Computed values

## I₂O₅ [Fdd2]
r2SCAN+rVV10 results
ΔH_f: -0.2 eV atom⁻¹
measured: I2O5 (P21/c): formation enthalpy = -158.1 kJ/mol (298 K)

## Zn₇ClO₄₃N₁₃ [P3]
r2SCAN+rVV10 results
ΔH_f: -0.6 eV atom⁻¹

## A15 Nb3Al [Pm-3n]
GGA-PBE results
ΔH_f: -0.2 eV atom⁻¹
measured: formation enthalpy = -77 kJ/mol, or -0.2 eV/atom (powder, 298 K, Knudsen effusion vapour pressure)

## Ag2GeTe3 [Cc]
r2SCAN+rVV10 results
ΔH_f: -0.1 eV atom⁻¹

## Cd₂Mg₂NaP₃ [R3̄m]
GGA-PBEsol results
ΔH_f: -0.4 eV atom⁻¹

## AgZnPS4 [I-4]
r²SCAN results
ΔH_f: -0.5 eV atom⁻¹

## Nb₃ScB₈ [P6/mmm]
r²SCAN results
ΔH_f: -0.9 eV atom⁻¹

## Rh₆BaAs₄ [I4/mmm]
r²SCAN results
ΔH_f: -0.7 eV atom⁻¹

## Be₂Hf [P6₃/mmc]
r²SCAN results
ΔH_f: -0.1 eV atom⁻¹

## PbI₂ [C2/m]
GGA-PBE results
ΔH_f: -0.6 eV atom⁻¹
measured: PbI2 (P-3m1): formation enthalpy = -175.2 kJ/mol (298.15 K)

## NiFeLu [Imma]
r²SCAN results
ΔH_f: -0.3 eV atom⁻¹

## Pr₄Cs₆Te₉ [P2/m]
GGA-PBE results
ΔH_f: -1.3 eV atom⁻¹

## K3Ag3P2 [R-3m]
r²SCAN results
ΔH_f: -0.4 eV atom⁻¹

## GaYCs₂Br₆ [R3̄]
r2SCAN+rVV10 results
ΔH_f: -1.8 eV atom⁻¹

## Zr2NiSb4 [P-4m2]
GGA-PBE results
ΔH_f: -0.5 eV atom⁻¹

## Ti2Mn3Ge3O [P63/mcm]
r²SCAN results
ΔH_f: -0.7 eV atom⁻¹

## perovskite MnDyO₃
r2SCAN+U results
ΔH_f: -3.1 eV atom⁻¹

## Rb34Sr7S24 [P1]
r²SCAN results
ΔH_f: -1.4 eV atom⁻¹

## Ni₃CaP₆ [P2/m]
r²SCAN results
ΔH_f: -0.5 eV atom⁻¹

## SnLu₂Te₄ [Pnma]
r2SCAN+rVV10 results
ΔH_f: -1.1 eV atom⁻¹

## V₂MnK₂O₇ [P4̄2₁m]
r2SCAN+U results
ΔH_f: -2.4 eV atom⁻¹

## Ba₄Mg₃C₈O₂₂ [P1̄]
PBE0 results
ΔH_f: -2.2 eV atom⁻¹

## VAl₂O₄ [Imma]
GGA-PBE results
ΔH_f: -2.5 eV atom⁻¹

## PdMgGd [P6̄2m]
r²SCAN results
ΔH_f: -0.6 eV atom⁻¹